Computed values

TiAu4 in I4/m; r2SCAN meta-GGA; site magnetic moment (max.) 0.10 Bohr magnetons; modulus of the electron spin polarization P(EF) 45 %
Pb2MgReO6 in Fm-3m; r2SCAN meta-GGA; site magnetic moment (max.) 0.48 Bohr magnetons; saturation magnetic polarisation Js 0.09 T; modulus of the electron spin polarization P(EF) 96 %; energy of the lowest non-ferromagnetic order relative to the ferromagnetic state 9 meV per magnetic atom
ThNi5 in P6/mmm; r2SCAN meta-GGA; site magnetic moment (max.) 0.40 Bohr magnetons; saturation magnetic polarisation Js 0.19 T; modulus of the electron spin polarization P(EF) 49 %; energy of the lowest non-ferromagnetic order relative to the ferromagnetic state 16 meV per magnetic atom
Y5Ru3 in P63/mcm; r2SCAN meta-GGA (remark: the magnetic order is undecided); site magnetic moment (max.) 0.06 Bohr magnetons; saturation magnetic polarisation Js 0.02 T; modulus of the electron spin polarization P(EF) 8 %; energy of the lowest non-ferromagnetic order relative to the ferromagnetic state 1 meV per magnetic atom
Ca3SnN in Pm-3m; r2SCAN meta-GGA; site magnetic moment (max.) 0.20 Bohr magnetons; saturation magnetic polarisation Js 0.04 T; modulus of the electron spin polarization P(EF) 34 %; energy of the lowest non-ferromagnetic order relative to the ferromagnetic state 7 meV per magnetic atom
Mn2SeS in R-3m; r2SCAN meta-GGA; site magnetic moment (max.) 4.31 Bohr magnetons; saturation magnetic polarisation Js 0.00 T; energy of the lowest non-ferromagnetic order relative to the ferromagnetic state -109 meV per magnetic atom
delafossite silver iron oxide in R-3m; r2SCAN meta-GGA; site magnetic moment (max.) 3.88 Bohr magnetons; saturation magnetic polarisation Js 0.00 T; energy of the lowest non-ferromagnetic order relative to the ferromagnetic state -40 meV per magnetic atom
KSr3UO6 in R-3c; r2SCAN meta-GGA (remark: the magnetic order is undecided); site magnetic moment (max.) 0.89 Bohr magnetons; saturation magnetic polarisation Js 0.00 T; energy of the lowest non-ferromagnetic order relative to the ferromagnetic state 0.0 meV per magnetic atom
Mo2FeB2 (molybdenum iron boride) in P4/mbm; r2SCAN meta-GGA; site magnetic moment (max.) 2.55 Bohr magnetons; saturation magnetic polarisation Js 0.00 T; modulus of the electron spin polarization P(EF) 0.0 %; energy of the lowest non-ferromagnetic order relative to the ferromagnetic state -88 meV per magnetic atom
Ba5Ga in P-62m; r2SCAN meta-GGA; site magnetic moment (max.) 0.17 Bohr magnetons; saturation magnetic polarisation Js 0.00 T; modulus of the electron spin polarization P(EF) 0.0 %
MnPSe3 in R-3; r2SCAN+rVV10; site magnetic moment (max.) 4.38 Bohr magnetons; saturation magnetic polarisation Js 0.00 T; energy of the lowest non-ferromagnetic order relative to the ferromagnetic state -45 meV per magnetic atom [experiment: ordered moment 4.67 μB (for Mn, give or take 0.15, at 15 K, by neutron total scattering, on a powder)]
Ca2AcCu3O6 in P4/mmm; r2SCAN+rVV10; site magnetic moment (max.) 0.28 Bohr magnetons; saturation magnetic polarisation Js 0.00 T; modulus of the electron spin polarization P(EF) 0.0 %; energy of the lowest non-ferromagnetic order relative to the ferromagnetic state -13 meV per magnetic atom
LiMoN2 in R3m; r2SCAN meta-GGA (remark: the magnetic order is undecided); site magnetic moment (max.) 0.11 Bohr magnetons; saturation magnetic polarisation Js 0.08 T; modulus of the electron spin polarization P(EF) 30 %; energy of the lowest non-ferromagnetic order relative to the ferromagnetic state 3.2 meV per magnetic atom
Ca2ZnTe in Fm-3m; r2SCAN+rVV10; site magnetic moment (max.) 0.08 Bohr magnetons; saturation magnetic polarisation Js 0.04 T; modulus of the electron spin polarization P(EF) 7 %
LiTiIn2 in Cmmm; r2SCAN meta-GGA; site magnetic moment (max.) 0.71 Bohr magnetons; saturation magnetic polarisation Js 0.00 T; modulus of the electron spin polarization P(EF) 0.0 %; energy of the lowest non-ferromagnetic order relative to the ferromagnetic state -8 meV per magnetic atom
Li6NS in P-3m1; r2SCAN meta-GGA (remark: the magnetic order is undecided); site magnetic moment (max.) 0.21 Bohr magnetons; saturation magnetic polarisation Js 0.03 T; modulus of the electron spin polarization P(EF) 47 %; energy of the lowest non-ferromagnetic order relative to the ferromagnetic state 0.0 meV per magnetic atom